Computed values

An iron substitutional on silicon (FeSi) (site 1 of 2) in two-layer pseudowollastonite (CaSiO3) (1/6 substitution) was studied in RS-DDH, where its calculated largest gap near EF equals 4.516 eV, its calculated gap between the highest occupied and lowest unoccupied levels equals 4.516 eV, its cell spin magnetic moment equals 4 Bohr magnetons and its largest atomic spin magnetic moment equals 3.101 Bohr magnetons.
A neutral cadmium monovacancy (VCd) (site 1 of 6) in HgCd6Se7 (R3m) (42-atom supercell) was studied in hybrid DFT (HSE06) (remark: doubtful: the run may have ended in a false, metastable or unconverged electronic or spin state), where its calculated largest gap near EF equals 0.854 eV and its calculated gap between the highest occupied and lowest unoccupied levels equals 0.000 eV.
Bi6As2SbS11 (P1) (near pair) was studied in DFT (PBEsol) (remark: doubtful: the cells may differ in a second way, such as a distortion that only some of them made, so their differences needn't come from the stated change), where its calculated largest gap near EF equals 0.502 eV and its calculated gap between the highest occupied and lowest unoccupied levels equals 0.502 eV.
A neutral O vacancy (next to 2 Ge) in SiGe3N4O2 (P1) (30-atom cell) was studied in DFT (r2SCAN), where its calculated largest gap near EF equals 3.446 eV and its calculated gap between the highest occupied and lowest unoccupied levels equals 3.446 eV.
Within r²SCAN+rVV10, a gallium substitutional on tellurium (GaTe) (site 1 of 3) in alpha-As2Te3 (1/18 substitution) is found to have a calculated largest gap near EF of 0.491 eV and a calculated gap between the highest occupied and lowest unoccupied levels of 0.000 eV. Experiment gives undoped As2Te3 (C2/m) a band gap of 1.0 eV (298 K).
A hafnium substitutional on titanium (HfTi) in TiZrSi2O8 (Cm) (1/4 substitution) was studied in optB88-vdW, where its calculated largest gap near EF equals 3.131 eV and its calculated gap between the highest occupied and lowest unoccupied levels equals 3.131 eV.
V substituting for Bi in Ba2BiTaO6 (R-3) (1 in 4) was studied in LC-ωPBE (remark: doubtful), where its calculated largest gap near EF equals 7.235 eV. When Ba2BiTaO6 (R-3) is measured, the band gap is 3.2 eV (film, 40 nm, optical absorption).
Within TPSSh, V2O5 (P-1) is found to have a calculated largest gap near EF of 2.696 eV and a calculated gap between the highest occupied and lowest unoccupied levels of 2.696 eV. When V2O5 (orthorhombic layered (Pmmn)) is measured, the optical gap is 2.38 eV (optical reflectance).